Formula & Space group & System & measured & Functional & Remark & Result \\
\hline
SnGeTeSe & - & sheet & - & DFT (PBEsol) & doubtful & ionization potential (IP) 4.03 eV \\
PdSeS & P21/c & As substituting for S, 1 in 8 & - & rVV10 & - & ΔE$_{sub}$ 0.04 eV \\
β-tin nitride & - & - & - & DFT (r2SCAN) & - & mean atomic volume 16.7 Å^3/atom \\
In$_{2}$PSb & No. 160 & - & - & MACE-MPA-0 (machine-learned potential) & - & incompressibility 48 GPa \\
AlGaP$_{2}$ & No. 115 & - & - & DFT (PBE) & - & incompressibility 81 GPa \\
silver chloride (AgCl) & - & film with its surfaces parallel to the (001) planes, ~11 Å thick, outermost Ag replaced by Li & - & DFT (PBEsol) & - & ionization potential (IP) 5.25 eV \\
Sc2Ge2S5 & P-3m1 & sheet, 2 layers & - & DFT (PBE) & - & ionization potential (IP) 6.05 eV \\
CsCl-type MgSc & - & (110) slab, 12.6 Å thick film & - & RPBE & - & work function φ 3.72 eV \\
SiGe$_{7}$ & No. 38 & Ge-site C (site 4 of 5), on 1 of 28 sublattice sites & - & DFT (PBEsol) & - & ΔE$_{sub}$ 2.13 eV \\
TiPdGe & No. 189 & - & volume 15.52 Å³/atom (293 K, diffraction) & DFT (PBEsol) & - & mean atomic volume 15.2 Å^3/atom \\
Pb$_{2}$SSe & No. 129 & (100) slab, 6.4 Å thick film & - & DFT (PBEsol) & - & electron affinity (EA) 3.99 eV \\
CoFe & No. 166 & (11-20) slab, 3.8 Å thick film & - & DFT (PBE) & - & E$_{surf}$ 2.31 J/m^2 \\